| Crystal | Symmetry | Theory | Remark | ΔE_f [eV/atom] | lab value |
|---|---|---|---|---|---|
| AgInTe2 | I-42d, no. 122 | DFT-PBE | doubtful: it includes the strain energy of another functional's geometry | -0.28 | formation enthalpy -115.1 kJ/mol (powder, 298 K, solid-state EMF at 420-489 K) |